HgCuSI in No. 26 by r²SCAN+D4 → electron band mass 0.23 m0
InSCl in No. 166 by r2SCAN → electron band mass 0.57 m0
ThBi2O3S2 in No. 129 by r²SCAN+rVV10 → electron band mass 0.24 m0
Y4N2S3 in No. 164 by r²SCAN+rVV10 → electron band mass 0.61 m0
VMnTl2I6 in No. 148 by r²SCAN+U → electron band mass 0.96 m0
Sn2BaRaO6 in No. 187 by r2SCAN → electron band mass 0.27 m0
wurtzite ZnS in P63mc by r2SCAN → electron band mass 0.20 m0 [expt.: electron mass = 0.28 m_e (experimental value quoted from Madelung's 1992 compilation)]
γ-lead(II) orthovanadate by r2SCAN → electron band mass 5.16 m0